Crystal; Space group; System; experimental value; Functional; Remark; Result
Mg2VAu5B2; P4/mbm, no. 127; -; -; PBE; -; highest spin moment of any atom 1.760 Bohr magnetons
LaPrCl6; P-6, no. 174; +2.4% biaxial strain in the (0001) plane; -; PBEsol; -; "highest spin moment of any atom 1.915 Bohr magnetons; strain energy E_s 3.308 meV per atom; average in-plane normal stress (+ tensile, − compressive) 0.938 GPa"
BiNiO3; R3c; spins ferromagnetic; BiNiO3 (P-1): ordered moment = 1.76 μB (for Ni, 5 K, neutron powder diffraction); PBE; doubtful; highest spin moment of any atom 0.361 Bohr magnetons
MgNi11O16; C222; -; -; PBE+U; -; highest spin moment of any atom 1.780 Bohr magnetons